Computed values

Formula, Symmetry, Case, Theory, Volume [Å³ per atom], experiment
TiNb3O8, Immm, at 8 GPa, DFT (PBEsol), 11.0, -
cubic ZrO2, Fm-3m, -, AM05+SOC, 10.8, volume 10.99 Å³/atom (diffraction)
Cu4In3AlO8, P2/m, at 4 GPa, DFT (PBEsol), 12.4, -
In3B4N7, Cm, at 2 GPa, r²SCAN+rVV10, 11.5, -
Na2NdBiSb, P4/nmm, -, PET-OMat-S (machine-learned potential), 30.5, -
ordered GaSb0.2As0.8, R3m, -, DFT-LDA, 23.7, -
Ag3As, Pmm2, (001) in-plane biaxial strain of +2%, optB86b-vdW, 17.9, -
YSc6InN8, C2/m, (001) in-plane biaxial strain of +1.5%, DFT (PBEsol), 12.0, -
ordered In0.5Ga0.5P, P3m1, -1% [0001] uniaxial strain, PBEsol+D3(BJ), 22.2, -
Mg2ZnO3, P-6m2, (0001) in-plane biaxial strain of -0.5%, r2SCAN meta-GGA, 11.0, -
Be15Zr6Ni8, Fm-3m, -, DFT (PBE), 11.6, -
Hf2ZrS6, P-3m1, -, PBE+D3(BJ), 21.7, -